Simulation summary

[r2SCAN+D3(BJ)] Cs3RbTe2 (P-4m2): mean atomic volume = 56.7 Å3/atom
[DFT-PBEsol] CsLuO2 (P63/mmc), on the lattice of RbLuO2: ε(0) = 14.9
[hybrid DFT (HSE06)] Rb₄SnGe₃Sb₂Bi₂ (Cm): theoretical E_gap = 0.28 eV
[hybrid DFT (HSE06)] InNaRb₂ICl₃ (Pm): average distance between I and its 6 nearest neighbours = 3.482 Å, average distance between Cl and its 6 nearest neighbours = 3.297 Å
[HSE03] zirconium sulfocarbide MAX phase: theoretical E_gap = 0.00 eV; vs lab value: band gap 0 eV (211 MAX phase, hexagonal, metallic, no gap)
[PBEsol+DMFT] TiSe2 (Pbcn): max. long-lived d moment (PM state) = 0.000 μ_B, largest instantaneous d-shell moment m_inst = 1.451 μ_B
[DFT-PBEsol] In3GaS2Te4 (P1): longitudinal acoustic velocity (polycrystalline average) = 2.715 km/s, transverse sound velocity vt of the polycrystalline aggregate = 1.574 km/s, θD from the mean sound velocity = 164.6 K
[DFT (r2SCAN)] In₃BSbAs₃ (R3m): ρ = 5.608 g/cm³, mean nearest-neighbour (NN) spacing = 2.457 Å, lattice constant a = 4.166 Å, length of lattice vector c = 41.48 Å, average distance from the B site to its 4 nearest neighbors = 2.399 Å
[hybrid DFT (HSE06)] CaPtP (P63/mmc): mean density of states in a window of roughly ±0.2 eV centred on EF = 0.420 states/eV per atom, G_Hill = 34.78 GPa, VRH-averaged elastic modulus E = 93.47 GPa, elastic stiffness coefficient c11 = 197.4 GPa, elastic stiffness coefficient c12 = 144.1 GPa, elastic stiffness coefficient c13 = 48.64 GPa
[DFT-PBEsol] ZnAu₂Sr₂Si₅ (Amm2): average distance between Si and its 4 nearest neighbours = 2.516 Å
[HISS] zinc-blende cobalt mononitride, at 6 GPa: theoretical E_gap = 0.00 eV
[hybrid DFT (HSE06)] strontium metavanadate (C2/m), at 2 GPa: theoretical E_gap = 3.88 eV